First-principles data

HSE06@PBE predicts that potassium silver oxide (KAgO) (I4/mmm) has a calculated band-gap energy of 2.89 eV.
LDA predicts that Ge3Ni3PdSi (Pm) (+3.6% uniaxial deformation along [100], cell otherwise fixed) has a calculated band-gap energy of 0.00 eV.
PBEsol gives Al3AsInN3 (P3m1) (+1% equibiaxial strain in (0001)) a calculated band-gap energy of 0.00 eV.
PBE predicts that KLaTi2O6 (Amm2) (+1% uniaxial strain along [100]) has a calculated band-gap energy of 1.86 eV.
mBJ predicts that Al2AsGaSb2 (Imm2) has a calculated band-gap energy of 1.15 eV.
PBE predicts that magnesium cadmium oxide (MgCd3O4) (P3m1) (uniaxially strained by -1% along [0001]) has a calculated band-gap energy of 0.20 eV.
HSE06@PBE gives barium aluminum zirconium oxide (BaAl2ZrO6) (R32) (external pressure of 4 GPa) a calculated band-gap energy of 4.98 eV.
PBEsol gives KSr2AsI2 (P-6m2) (on the lattice of RbSr2AsI2) a calculated band-gap energy of 0.87 eV.
r2SCAN predicts that cadmium copper oxide (CdCu3O4) (Pm) (+1.2% equibiaxial strain in (001)) has a calculated band-gap energy of 0.00 eV.
r2SCAN+rVV10 predicts that aluminum indium nitride (AlInN2) (Pmma) has a calculated band-gap energy of 0.97 eV. Measurements on Al0.5In0.5N (alloy, wurtzite, P63mc) find an optical gap of 2.56 eV (film, sputtered on sapphire, degenerate n-type 10^20-10^21 cm-3, Burstein-Moss shifted).
PBEsol predicts that η2-AlCu (biaxially strained by +3% in the (001) plane, cell otherwise fixed) has a calculated band-gap energy of 0.00 eV. Experimentally, unstrained AlCu (C2/m) has a band gap of 0 eV (metallic, no gap).
HSE06@PBE predicts that GeSi3 (Pm) has a calculated band-gap energy of 1.05 eV.
PBEsol gives tungsten molybdenum selenide (WMoSe4) (Pmma) (+2% equibiaxial strain in (100)) a calculated band-gap energy of 0.69 eV. Experiment gives Mo0.5W0.5Se2 (monolayer, P63/mmc) an optical gap of 1.57 eV (monolayer, 300 K, photoluminescence).
PBE+D3(BJ) predicts that S2Se2TaW (P3m1) (-1.5% equibiaxial strain in (0001)) has a calculated band-gap energy of 0.00 eV.
PBEsol gives cadmium mercury selenide (Cd5HgSe6) (P-3m1) (external pressure of 0.5 GPa) a calculated band-gap energy of 0.00 eV.
HSE06 gives GeO4Si (Pnc2) a calculated band-gap energy of 5.42 eV.
rev-vdW-DF2 gives Mg2Pb2SSeTe2 (P4mm) a calculated band-gap energy of 0.00 eV.
HSE06@PBE predicts that SnGe2SiO8 (Pmmm) (+1% uniaxial strain along [010]) has a calculated band-gap energy of 2.90 eV.
LDA gives CaMoS2Cl (I-4m2) a calculated band-gap energy of 0.00 eV.
vdW-DF-cx gives tetragonal germanium(IV) oxide (external pressure of 9 GPa) a calculated band-gap energy of 1.31 eV. In experiments on GeO2 (rutile, P42/mnm) at ambient pressure, the band gap is 4.68 eV (10 K, optical absorption).
PBEsol gives intermetallic ZrNi (P-6m2) (external pressure of 7.5 GPa) a calculated band-gap energy of 0.00 eV. Measurements on ZrNi (CrB type, Cmcm) at ambient pressure find a band gap of 0 eV (a metal, no gap).
PBE gives hafnium tin oxide (HfSnO4) (Cmmm) a calculated band-gap energy of 2.20 eV.
PBEsol gives AsAuCs2I6 (Fm-3m) a calculated band-gap energy of 0.00 eV.
HSEsol gives rutile cobaltous fluoride (remark: doubtful: the step to a band edge, which was taken from another method's bands, may not hold here) a calculated band-gap energy of 4.75 eV.